Calculated properties

At the HSE06@PBE level, Mg3HgS2Se2 (P3m1) shows a calculated minimum direct band gap of 2.099 eV. According to rev-vdW-DF2, CrSBr (Pmmn) (remark: doubtful: the gap is so narrow that the bands may be inverted) has a hole eff. mass (directional harmonic avg.) of 0.409 m_0. At the DFT (PBE) level, PdAg2O2 (Immm) (external pressure of 8 GPa) shows a maximum distance from Pd to its first-shell neighbors of 2.046 Å and a volume change of -7.660 %. At the r2SCAN+D3(BJ) level, rock-salt gallium(III) nitride shows a cell volume per atom of 9.4 A^3/atom. Experimentally, GaN (P63mc) has a volume of 11.52 Å³/atom (diffraction). According to DFT-LDA, Sn2YKO6 (Amm2) (external pressure of 7.5 GPa) has an electron band mass of 0.26 m_0. At the DFT (PBEsol) level, Cd2BiBr (P3m1) shows a density ρ of 6.074 g/cm^3, a mean nearest-neighbour distance of 2.847 Å, a unit-cell edge length a of 4.865 Å, a cell parameter along the c axis of 6.850 Å and a mean bond length between the Bi site and its 4 nearest neighbours of 2.810 Å. According to DFT (PBEsol), GeSi3O8 (P3) (+2.4% isotropic strain within the (0001) plane) has a cell volume per atom of 17.0 A^3/atom. According to PET-MAD-S 1.6 (machine-learned potential), In2Ga3AlSb6 (P3m1) (-0.5% biaxial strain in the (0001) plane) has a cell volume per atom of 30.8 A^3/atom. At the PET-MAD-S 1.6 (machine-learned potential) level, Be5S4Te (I-4m2) shows a G_VRH of 55.72 GPa, a VRH Young's modulus of 137.9 GPa, a single-crystal elastic constant C11 of 167.4 GPa, a single-crystal elastic constant C12 of 34.71 GPa, a single-crystal elastic constant C13 of 62.33 GPa and a single-crystal elastic constant C33 of 134.0 GPa. At the DFT (PBE) level, TlAl2CAs (P4mm) shows a calculated band gap of 0.00 eV. According to r2SCAN+rVV10, Bi3Hg (I4/mmm) (remark: doubtful) has a density of states within about 0.2 eV of the Fermi energy of 0.489 states/eV per atom. At the DFT (PBE) level, BaB2ZrO6 (R-3) (-1% biaxial strain in the (0001) plane) shows a calculated band gap of 4.58 eV.